Calculated properties

When Fe2CoB2 [Immm] (external pressure of 15 GPa) is calculated with LDA, the total magnetic moment per atom is 0.6 μ_B/atom.
We ran PBEsol on Co2NiCu2 [C2/m] (uniaxial strain ε = -2% along [010]) and found that its V/N is 11 A^3/atom.
When Mg3Ag2P2S [P4/mmm] (external pressure of 8 GPa) is calculated with r²SCAN, the ΔV/V is -7.907 %.
When Mg2SeTe [Cm] (atomic ordering with Cm symmetry) is calculated with r²SCAN, the E_f is -1.2 eV per atom.
When GaAlN2 [Cm] is calculated with r²SCAN, the V/N is 11 A^3/atom.
We ran HSE06 on Rb3SF [Pm-3m] and found that its E_f is -1.7 eV per atom.
We ran AM05 on Ti2Te [Cmcm] and found that its density of states within about 0.2 eV of the Fermi energy is 0.874 states/eV per atom.
We ran LAK on Y2Ga2Se [R-3m] (remark: doubtful: it includes the strain energy of another functional's geometry) and found that its E_f is -1.2 eV per atom.
When CdOsCl6 [R-3] is calculated with r²SCAN, the E_f is -0.8 eV per atom.
When Cs2Zn2SbP [P-6m2] is calculated with SevenNet-0 (machine-learned potential), the VRH shear modulus G is 9.65 GPa, the VRH-averaged elastic modulus E is 25.20 GPa, the second-order elastic constant C11 is 51.59 GPa, the second-order elastic constant C12 is 30.15 GPa, the second-order elastic constant C13 is 7.66 GPa and the second-order elastic constant C33 is 24.87 GPa.
When SiSn [P3m1] is calculated with HSE06, the theoretical band-gap energy is 0.9 eV.
We ran r²SCAN on Al5CoPd3Pt [Pmm2] and found that its total magnetic moment per atom is 0.1 μ_B/atom.
We ran PET-OMat-S (machine-learned potential) on Mg4NiPdGe2 [P-6m2] and found that its VRH shear modulus G is 45.34 GPa, its VRH-averaged elastic modulus E is 113.2 GPa, its second-order elastic constant C11 is 161.3 GPa, its second-order elastic constant C12 is 73.21 GPa, its second-order elastic constant C13 is 31.70 GPa and its second-order elastic constant C33 is 107.7 GPa.
We ran HSE06+D3 on C4H3N3 [Pc] (+4.5% uniaxial deformation along [001], cell otherwise fixed) (remark: doubtful) and found that its mh* (harmonic average over directions) is 6.280 mₑ.
When MgZn2O3 [P3m1] is calculated with r²SCAN, the lattice parameter a is 3.250 Å, the lattice constant c is 15.49 Å, the density is 4.758 g cm⁻³ and the average distance from each atom to its closest neighbor is 1.970 Å.
When PdNi3GeSi3 [R3] (uniaxial strain ε = -1% along [11-20]) is calculated with r²SCAN, the lattice constant c is 8.229 Å, the density is 7.401 g cm⁻³, the average distance from each atom to its closest neighbor is 2.380 Å, the minimum first-shell distance around Pd is 2.470 Å, the maximum first-shell Pd–neighbour separation r_max is 2.903 Å and the average Poisson strain is 0.402 %.
When Ag2AlGaO4 [P2/m] is calculated with HSE06, the V/N is 12 A^3/atom.
We ran AM05 on Ta2Ir3Co3 [Pm] and found that its theoretical band-gap energy is 0.0 eV.
When C17H15AsO4 [P1] is calculated with r2SCAN+D3(BJ), the density is 1.702 g cm⁻³, the average distance from each atom to its closest neighbor is 1.155 Å, the lattice parameter a is 5.504 Å, the lattice parameter b is 7.763 Å, the lattice constant c is 8.478 Å and the ⟨d⟩ from the As site to its 2 NNs is 1.628 Å.
We ran LDA on Ni2In-type Mn2Sn (treated as non-magnetic) (remark: doubtful: it includes the strain energy of another functional's geometry) and found that its E − EFM (FM-initialized reference) is 210.7 meV per Mn atom.
We ran HSE06 on cubic trihafnium tetranitride ((110) in-plane biaxial strain of -1.5%) and found that its theoretical lowest direct bandgap is 1.901 eV, its E_strain is 7.112 meV atom⁻¹ and its mean in-plane stress σ∥ (positive = tensile) is -7.295 GPa. Experiment gives unstrained Hf3N4 (I-43d) a band gap of 2.05 eV (soft X-ray absorption and emission spectroscopy).
We ran GAM on Fe3GaC2 [P63/mmc] and found that its E_f is 0.6 eV per atom.
When Ta3SBr7 [Cm] is calculated with HSE06+D3(BJ), the theoretical band-gap energy is 1.6 eV.
When MgZnC2N4 [R-3m] is calculated with PET-OMat-S (machine-learned potential), the bulk modulus B is 95 GPa.
When C8H10 [Pbca] (-4.5% biaxial strain in the (100) plane) is calculated with r2SCAN+D3(BJ), the E_strain is 1.571 meV atom⁻¹ and the mean in-plane stress σ∥ (positive = tensile) is -0.603 GPa.
When HfTaAl [P63/mmc] is calculated with PBEsol, the second-order elastic constant C33 is 343.5 GPa, the second-order elastic constant C44 is 63.37 GPa, the ν_VRH is 0.280, the speed of sound (longitudinal, polycrystalline) is 4.624 km/s, the transverse elastic wave velocity in the polycrystal is 2.556 km/s and the ΘD (elastic) is 324.4 K.
When PbCuO2 [Cmmm] is calculated with PBEsol, the E_f is -0.7 eV per atom.
When ZrSnTe4 [Cmc21] (external pressure of 1.5 GPa) is calculated with r2SCAN+rVV10, the theoretical band-gap energy is 0.2 eV.
When Mn2Zr2CGe2 [I4/mmm] is calculated with SevenNet-l3i5 (machine-learned potential), the frequency of the lowest Γ-point optical mode (negative values denote imaginary frequencies) is 78.55 cm-1.
When CdIrF6 [R-3] is calculated with SevenNet-0 (machine-learned potential), the V/N is 16 A^3/atom.
We ran SCAN on TiWB2 [Amm2] and found that its density of states within about 0.2 eV of the Fermi energy is 0.192 states/eV per atom.
We ran PET-OMat-S (machine-learned potential) on PdAuCu2In8 [I4/mmm] and found that its V/N is 23 A^3/atom.